Crystal; System; Functional; Theoretical Eg [eV]; measured
ilmenite-type O3SnZn; -1% uniaxial strain along [0001]; DFT-LDA; 1.32; unstrained O3SnZn (R-3): band gap = 3.7 eV (powder, optical absorption)